Na8Ga2O7 (P21/c): theory against experiment

Volume
- calculated, DFT-r2SCAN: 13.13 Å³/atom
- expt.: 13.38 Å³/atom (diffraction)